novgorodovaite (CaCH2O3Cl), +1% (001) biaxial strain
functional: DFT-LDA
remark: doubtful
electron effective mass: 3.34 m_e

rhombohedral BiFeO3 (R3c), -3% biaxial strain in the (0001) plane
functional: RPBE
remark: not the ground state
density of states within about 0.2 eV of the Fermi level: 0.607 states/eV per atom
spin polarisation near the Fermi level: -55.30 %
largest spin moment on one atom: 2.939 μB
lab value: unstrained BiFeO3 (perovskite, R3c): ordered moment = 3.7 μB (for Fe, neutron diffraction)

Ga2AlN3 (P3m1, #156)
functional: DFT (PBEsol)
calculated smallest direct gap: 2.282 eV
lab value: Ga2AlN3 (alloy, P63mc): band gap = 4.09 eV (film, photoluminescence peak)

K4MnSi2O7 (P-1, #2)
functional: r2SCAN meta-GGA
calculated gap between filled and empty bands at the mesh's k-points, which can be wider than the band gap (0 if under 0.1 eV): 1.19 eV